When BaAuZn2Ge (I4mm) is calculated with DFT-r2SCAN, the elastic constant C11 is 117 GPa, the elastic constant C12 is 26.1 GPa, the elastic constant C13 is 51.0 GPa, the elastic constant C33 is 86.7 GPa, the elastic constant C44 is 37.9 GPa and the elastic constant C66 is 22.2 GPa.

When HfFeRuGa (I-4m2) is calculated with DFT-r2SCAN, the N(EF) is 0.18 per eV per atom.

We ran r2SCAN+rVV10 on TlPb2PuCl8 (Pmmm) and found that its enthalpy of formation is -1.73 eV per atom.

When Y2Ni3PdP4 (P-4m2) is calculated with DFT-r2SCAN, the mean atoms-in-molecules (AIM) charge on Y is 1.79 e, the mean atoms-in-molecules (AIM) charge on Ni is -0.10 e, the mean atoms-in-molecules (AIM) charge on Pd is -0.41 e and the mean atoms-in-molecules (AIM) charge on P is -0.72 e.

When ScAu3 (I4/mmm) is calculated with DFT-r2SCAN, the reflectance dip wavelength is 530 nm and the R at the reflectance dip is 41 %.

When BaLaCoTaO6 (Cm) is calculated with r2SCAN+U, the linear pressure coefficient of Eg is -17.7 meV/GPa, the computed volumetric deformation potential of the energy gap is 2.67 eV, the computed dE_g^dir/d ln V is 2.27 eV, the log-log slope of magnetic moment versus volume is 0.00 and the bulk modulus B is 151 GPa.

We ran r2SCAN+rVV10 on Ti3TaS8 (R-3m) and found that its mean atoms-in-molecules (AIM) charge on Ti is 1.83 e, its mean atoms-in-molecules (AIM) charge on Ta is 2.13 e and its mean atoms-in-molecules (AIM) charge on S is -0.95 e.

When Zr4In3 (P6/mmm) is calculated with DFT-r2SCAN, the indium electric field gradient (Vzz) is -12.3 ×10²¹ V/m², the (Vxx − Vyy)/Vzz at the In site is 0.71, the magnitude of CQ(In) is 230 MHz and the frequency of the uppermost In NQR line is 36.7 MHz.

When Zr3NiPdAuZn3 (P-6) is calculated with DFT-r2SCAN, the volume per atom is 16.9 Å^3/atom.

We ran DFT-r2SCAN on SrCaSn2O6 (Pmc21) and found that its first-neighbor distance r(Sn–O) is 2.05 Å, its first-neighbor distance r(Ca–O) is 2.36 Å and its first-neighbor distance r(Sr–O) is 2.46 Å.

We ran DFT-HSE06 on Ba2LaFe2O7 (I4/mmm) and found that its computed spin-resolved band gap (one channel) is 2.79 eV.

We ran r2SCAN shifted to the HSE06 gap on Lu(IO3)F2 (C2) and found that its refractive index nb at 589 nm is 1.86, its n at 589 nm along the indicatrix axis 47° from the crystallographic c axis is 1.94 and its refractive index at 589 nm in a direction 36° from the a axis is 1.99.

We ran DFT-r2SCAN on Ra3SrCa2Mo2O12 (P-4m2) and found that its first-neighbor distance r(Mo–O) is 1.91 Å, its first-neighbor distance r(Ca–O) is 2.26 Å, its first-neighbor distance r(Sr–O) is 2.94 Å and its first-neighbor distance r(Ra–O) is 2.97 Å.

We ran DFT-r2SCAN on Ba3Ni(CN)3 (P63/m) and found that its magnitude of CQ(Ni) is 9.11 MHz, its frequency of the uppermost Ni NQR line is 4.55 MHz, its carbon electric field gradient (Vzz) is -5.58 ×10²¹ V/m², its (Vxx − Vyy)/Vzz at the C site is 0.10, its nitrogen electric field gradient (Vzz) is -4.76 ×10²¹ V/m² and its (Vxx − Vyy)/Vzz at the N site is 0.77.

When SrY3Fe4O12 (Pm) is calculated with DFT-HSE06, the maximum absolute site-projected moment within Fe spheres is 3.91 μ_B and the maximum absolute site-projected moment within O spheres is 0.14 μ_B.

When YbNi (Pnma) is calculated with DFT-r2SCAN, the shortest Ni–Ni distance is 2.34 Å and the first-neighbor distance r(Yb–Ni) is 2.85 Å.

We ran DFT-r2SCAN on Rb2CuClF3 (Aea2) and found that its first-neighbor distance r(Cu–F) is 1.90 Å, its first-neighbor distance r(Cu–Cl) is 2.34 Å and its first-neighbor distance r(Rb–F) is 2.88 Å.

We ran DFT-r2SCAN on Sr2AgAl4Ge3 (P-4m2) and found that its bare intraband plasma frequency ħω_p is 4.08 eV, its lowest of the three principal unscreened plasma energies is 1.34 eV, its energy of the lowest-lying plasmon is 13.35 eV, its solar-weighted absorptance of an optically thick sample is 40 %, its visible light transmittance of a 10 nm film is 23 % and its hyperbolic bandwidth is 0.66 eV.

When HoPdGa2 (Cmcm) is calculated with DFT-r2SCAN, the bulk modulus is 110 GPa.

When Sr10Fe10O27 (Pmm2) is calculated with r2SCAN+U, the saturation magnetization is 0.13 T and the spin polarisation at the Fermi level is 38 %.

When PdTe2 (Pa-3) is calculated with DFT-HSE06, the computed band gap Eg is 0.00 eV. In experiments on PdTe2 (P-3m1), the band gap is 0 eV (a metal, no gap).

We ran r2SCAN+rVV10 on FrTaSiS5 (P-1) and found that its energy above hull (E_hull) is 0.0 meV per atom, its density ρ is 4.71 g cm⁻³ and its E_form (SOC) is -1.149 eV per atom.

When K3ReS4 (Cmc21) is calculated with r2SCAN+rVV10, the energy above hull (E_hull) is 27 meV per atom, the atomisation energy per atom is 3.91 eV per atom, the density ρ is 3.25 g cm⁻³ and the E_form (SOC) is -1.021 eV per atom.

We ran r2SCAN+rVV10 on Ba2ScTaSe6 (Fm-3m) and found that its mean Bader atomic volume of barium is 28.5 Å^3, its mean Bader atomic volume of scandium is 10.2 Å^3, its mean Bader atomic volume of tantalum is 12.7 Å^3 and its mean Bader atomic volume of selenium is 32.1 Å^3.

We ran DFT-r2SCAN on Hf4SiC2Sb (P-6m2) and found that its mean energy of the filled antimony 5s states measured from the Fermi level is -10.28 eV, its n(Sb 5p) per atom summed over filled states is 3.5 and its mean energy of the filled antimony 5p states measured from the Fermi level is -3.95 eV.

We ran DFT-r2SCAN on ZrPd5Al (P4/mmm) and found that its imaginary part of the interband dielectric function at 0.5 eV is 2.9, its imaginary part of the interband dielectric function at 0.75 eV is 4.0, its imaginary part of the interband dielectric function at 1 eV is 7.9, its imaginary part of the interband dielectric function at 1.25 eV is 9.3, its imaginary part of the interband dielectric function at 1.5 eV is 15 and its imaginary part of the interband dielectric function at 2 eV is 34.

When Mg8Ir2Pd (Immm) is calculated with DFT-r2SCAN, the volume per atom is 17.8 Å^3/atom.

We ran DFT-r2SCAN on YCoSn (C2/m) and found that its n(Y 4d) per atom summed over filled states is 2.1, its mean energy of the filled yttrium 4d states measured from the Fermi level is -2.34 eV, its n(Co 3d) per atom summed over filled states is 8.0, its mean energy of the filled cobalt 3d states measured from the Fermi level is -1.60 eV, its n(Sn 5s) per atom summed over filled states is 1.4 and its mean energy of the filled tin 5s states measured from the Fermi level is -8.06 eV.

We ran DFT-r2SCAN on ZnGa5Al4 (C2/m) and found that its n(Al 3p) per atom summed over filled states is 2.0 and its mean energy of the filled aluminum 3p states measured from the Fermi level is -4.68 eV.

When TlGdTe2 (R-3m) is calculated with r2SCAN+rVV10 shifted to the HSE06 gap, the zero-frequency electronic refractive index is 3.04, the optical permittivity ε_opt is 9.21, the real part of the complex refractive index at 589 nm is 3.64, the double refraction at long wavelengths is 0.049, the birefringence at a wavelength of 589 nm is 0.065 and the energy at which direct absorption first reaches 1 per micrometre is 1.93 eV.

When NbPt12Al3 (P4/mmm) is calculated with DFT-r2SCAN, the 450 nm reflectance is 63 %, the 550 nm reflectance is 63 %, the 633 nm reflectance is 59 % and the 650 nm reflectance is 59 %.

When CaBi2InO6 (R3) is calculated with DFT-r2SCAN, the me* (∥ ab) is 2.1 m₀ and the conduction-band effective mass along c is 1.6 m₀.